Compound; Space group; Case; Theory; Remark; Result; expt.
BaGe2YZn2; P-3m1, No. 164; -; PBEsol; -; incompressibility 63 GPa; -
GaAl3As2Sb2; P3m1; -; HSE06; -; calculated direct gap Eg,dir 0.409 eV; -
CuPt7; Fm-3m, No. 225; Sc incorporated on the Pt sublattice (next to 12 Pt), 1 in 28; r2SCAN; -; DOS near EF (about ±0.4 eV) 1.013 states/eV per atom; -
Nb2Pd; Fmmm, No. 69; (100) slab, 7.2 Å film; vdW-DF2; -; DOS near EF (about ±0.2 eV) 1.045 states/eV per atom; -
MnPt5P; P4/mmm; -; LAK; -; "DOS near EF (about ±0.4 eV) 0.387 states/eV per atom; spin polarisation near the Fermi level 14.27 %; max. atomic spin moment ms 4.170 μB"; ordered moment 3.051 μB (for Mn, 9 K, powder neutron diffraction)
Bi2S2Te; R-3m, No. 166; isolated sheet, 2 layers; r²SCAN+rVV10; -; cleavage energy Ecl 0.30 J/m^2; -
RbAlSbH; R3m; neutral Sb vacancy, 32-atom cell; HSE06; doubtful; "total spin magnetic moment of the cell 0.500 μB; max. atomic spin moment ms 0.035 μB"; -
Al2CaRh2; P4/nmm, No. 129; neutral Rh vacancy (5-fold site), 30-atom cell; r2SCAN; -; DOS near EF (about ±0.4 eV) 0.375 states/eV per atom; -
ZrS (zirconium monosulfide); I41md, No. 109; Ti incorporated on the Zr sublattice, 1 in 18; HSE06; doubtful: the k-points may have missed a band edge, or a crossing of bands; "calculated largest eigenvalue gap in the neighborhood of the Fermi level 0.362 eV; calculated energy gap between occupied and unoccupied states 0.362 eV"; undoped ZrS (NaCl type, Fm-3m): band gap 0 eV (a metal, no gap)
NaLiY2F8; Cmcm; neutral F vacancy (next to 2 Y), 24-atom cell, from the pure elements; r²SCAN+D3(BJ); -; energy of formation 6.95 eV; -
Co3Rh; P63/mmc, No. 194; (0001) slab, 6.1 Å film; r2SCAN; -; "DOS near EF (about ±0.2 eV) 0.854 states/eV per atom; max. atomic spin moment ms 2.123 μB"; -
TaW2; I4/mmm; Ti substituting for W, 1 in 18; PBEsol; -; DOS near EF (about ±0.4 eV) 0.591 states/eV per atom; -
AuSnSb2; I-42d; neutral Sb vacancy, 32-atom cell, from the pure elements; SevenNet-l3i5 (machine-learned potential); -; energy of formation 1.16 eV; -
CdInPSe; R3m, No. 160; -; EV93; -; conduction-band effective mass 0.10 m0; -
Ir5Ru4; I4/mmm, No. 139; neutral Ru vacancy, 27-atom cell, Ru-rich; r2SCAN; doubtful; energy of formation 2.59 eV; -
Hf2InPd3; P-3m1, No. 164; (10-10) slab, 4.0 Å film; PBEsol; -; calculated VBM–CBM gap 0.00 eV; -
YNb2Al4; I4/mmm; neutral Y-on-Al antisite, 28-atom cell; r2SCAN; doubtful: the average over energy may be far from the value at the Fermi level itself, and can even change the other way; DOS near EF (about ±0.4 eV) 0.547 states/eV per atom; -
Br6CdMn2; -; isolated sheet; HSEsol; -; electron affinity χ 3.21 eV; -
Ge2S3Se5Sn2; -; isolated sheet; TASK; doubtful; electron affinity χ 5.36 eV; -
CdCu2O3; Pmmn, No. 59; -; PBEsol; -; calculated VBM–CBM gap 0.00 eV; -
O4TiV; P21/m, No. 11; -; HSE06; -; shortest nearest-neighbor distance 1.669 Å; -
Pd5InGe; P4/mmm; neutral Pd-on-In antisite, 28-atom cell, from the pure elements; PET-MAD-S 1.6 (machine-learned potential); -; energy of formation 1.99 eV; -
Fe2LaSi; R3m, No. 160; neutral Si vacancy, 32-atom cell; r2SCAN; doubtful; total spin magnetic moment of the cell 31.25 μB; -
Ba2GeSe4; P21/m, No. 11; Pb incorporated on the Ge sublattice, 1 in 4; SOGGA; doubtful: it includes the strain energy of another functional's geometry; substitutional energy 1.34 eV; -